FeO (Fm-3m) (+2.25% shear strain between [110] and [001]) was studied in DFT-PBE, where its net spin moment equals 2.0 μ_B/atom. Ti₂V₂Si₃Pd (Pm, monoclinic) was studied in DFT-r2SCAN, where its atomic volume equals 15 A^3/atom. Within DFT-PBEsol, B2 CuZr (+1% (111) biaxial strain) is found to have an electronic DOS in a window of about ±0.2 eV centered on the Fermi energy of 1.360 states/eV per atom, an average Fermi velocity of 3.018 10⁵ m/s, an energy relative to the unstrained structure of 1.831 meV per atom and a ⟨σ∥⟩ (tension positive) of 1.865 GPa. w-boron nitride (uniaxial ε_[11̄00] = +2.4%, ε⊥ = 0) was studied in PET-OMAD-S (machine-learned potential), where its energy relative to the unstrained structure equals 8.846 meV per atom and its σ (uniaxial, tension positive) equals 19.77 GPa. Within r²SCAN+D3(BJ), ordered NbW₀.₅Mo₀.₅S₄ (Pmm2, orthorhombic) (+2% (010) biaxial strain) is found to have an atomic volume of 19 A^3/atom. Within DFT-PBEsol, ordered NiGe₀.₁₂₅Si₀.₈₇₅ (Pm, monoclinic) (+2% biaxial (100) strain at constant perpendicular cell length) is found to have an electronic DOS in a window of about ±0.4 eV centered on the Fermi energy of 0.284 states/eV per atom, an energy relative to the unstrained structure of 12.20 meV per atom and a ⟨σ∥⟩ (tension positive) of 7.776 GPa. CoNiSi4 (R-3m) was studied in DFT-PBEsol, where its atomic volume equals 13 A^3/atom. Fe3Ni (Fm-3m) was studied in DFT-PBEsol, where its lattice parameter a equals 5.620 Å, its mass per unit volume equals 8.463 g cm⁻³, its average nearest-neighbor distance equals 2.434 Å, its shortest Ni nearest-neighbour distance equals 2.434 Å and its largest Ni–ligand distance in the first coordination shell equals 2.434 Å. Li₂RhIn (F4̄3m, cubic) was studied in DFT-PBE, where its atomic volume equals 16 A^3/atom. Within DFT-PBEsol, Fe3NiSi8 (Pmmm) is found to have an atomic volume of 13 A^3/atom. Within PBEsol+U, beta-lead(II) fluoride is found to have a computed band gap of 4.3 eV. In experiments on it, the band gap is 5.0 eV (CaF2 type, approximate). stannite copper manganese tin sulfide was studied in DFT-PBEsol, where its lattice parameter a equals 5.428 Å, its c equals 10.70 Å, its mass per unit volume equals 4.520 g cm⁻³ and its average nearest-neighbor distance equals 2.311 Å. In experiments on Cu2MnSnS4 (I-42m), a = 5.518, c = 10.807 Å (polycrystal) and the density is 4.38 g/cm³ (tetragonal). Within DFT-PBE, sodium bismuth sulfide (NaBiS₂) (R3̄m, rhombohedral) (uniaxial [112̄0] strain of +2%) is found to have an atomic volume of 25 A^3/atom. MgCd₂SeTe₂ (Cm, monoclinic) (uniaxial [010] strain of -1.5%) was studied in DFT-PBEsol (remark: doubtful), where its total (electronic + ionic) dielectric constant equals 10. Within DFT-PBEsol, ordered PbS₀.₂Se₀.₄Te₀.₄ (R3m, rhombohedral) (+2.4% biaxial (0001) strain at constant perpendicular cell length) is found to have an electron effective mass of 0.12 m_0. t-zirconium dioxide (+2.4% (001) biaxial strain) was studied in DFT-PBEsol (remark: without LO-TO splitting), where its highest phonon wavenumber at q = 0 (without LO–TO splitting) equals 626 1/cm. Measurements on unstrained ZrO2 (tetragonal, P42/nmc) find a highest zone-centre phonon of 648 cm⁻¹ (powder, Raman spectroscopy). Within SevenNet-l3i5 (machine-learned potential), KLaZr₂O₆ (Amm2, orthorhombic) (remark: without LO-TO splitting) is found to have a highest phonon wavenumber at q = 0 (without LO–TO splitting) of 723 1/cm. Within DFT-r2SCAN, MgZnCu (Imma, orthorhombic) (uniaxial ε_[100] = +3.6%, ε⊥ = 0) is found to have an electronic DOS in a window of about ±0.2 eV centered on the Fermi energy of 0.227 states/eV per atom. Within rigid-ion Morse (force field), Ca₂TiSiO₆ (P4/mmm, tetragonal) (uniaxial [001] strain of -2.25%) is found to have an atomic volume of 10 A^3/atom. Measurements on unstrained Ca2TiSiO6 (Fm-3m) find a volume of 10.17 Å³/atom (diffraction). Fe₃SnGe (R3m, rhombohedral) was studied in MACE-MPA-0 (machine-learned potential), where its frequency of the lowest Γ-point optical mode (negative values denote imaginary frequencies) equals 78.02 1/cm. Within DFT-PBEsol, ordered SrHf₀.₅Ti₀.₅O₃ (P4/mmm, tetragonal) (uniaxial [100] strain of +3%) is found to have a directionally averaged hole effective mass (harmonic mean) of 1.262 m_0, an energy relative to the unstrained structure of 8.882 meV per atom and a σ (uniaxial, tension positive) of 7.585 GPa. ordered InAl₀.₅Ga₀.₅O₃ (R3, rhombohedral) (-3% biaxial (0001) strain at constant perpendicular cell length) was studied in PBE0@PBE, where its computed min. direct gap equals 4.672 eV. Within WC, ordered W₀.₂₅Mo₀.₇₅O₂ (P2/m, monoclinic) is found to have an electronic DOS in a window of about ±0.4 eV centered on the Fermi energy of 0.370 states/eV per atom. Within DFT-r2SCAN, ZrTa₂C₃ (C2/c, monoclinic) is found to have an electronic DOS in a window of about ±0.4 eV centered on the Fermi energy of 0.273 states/eV per atom. Within MACE-MPA-0 (machine-learned potential), Ba₁₀InAl₁₀Sb (Pmm2, orthorhombic) is found to have a bulk modulus of 30 GPa. η-AuSn₄ (Ccce, orthorhombic) (+1.6% (010) biaxial strain) was studied in DFT-PBEsol, where its atomic volume equals 25 A^3/atom. In the lab, unstrained AuSn4 (Aea2) shows a volume of 24.84 Å³/atom (diffraction). Within DFT-PBE, rock-salt yttrium monosulfide (Fm3̄m, cubic) is found to have an atomic volume of 21 A^3/atom. In the lab, it shows a volume of 20.65 Å³/atom (diffraction). niobium phosphide (NbP) (P6̄m2, hexagonal) was studied in TPSS, where its average Fermi velocity equals 3.427 10⁵ m/s. B2 RuTi (Pm3̄m, cubic) was studied in SCAN, where its atomic volume equals 14 A^3/atom. In the lab, it shows a volume of 14.47 Å³/atom (diffraction). Within DFT (LDA), MnMoO4 (Cmmm) (-0.5% biaxial strain in the (010) plane) is found to have an atomic volume of 10 A^3/atom. Experimentally, unstrained MnMoO4 (C2/m) has a volume of 14.23 Å³/atom (diffraction). HfTiO4 (P-421m) (+2.4% biaxial strain in the (001) plane) was studied in SevenNet-0 (machine-learned potential), where its atomic volume equals 12 A^3/atom. Within rigid-ion Morse (force field), alpha-lithium oxide (+2% biaxial (111) strain at constant perpendicular cell length) is found to have an energy relative to the unstrained structure of 5.658 meV per atom and a ⟨σ∥⟩ (tension positive) of 5.206 GPa.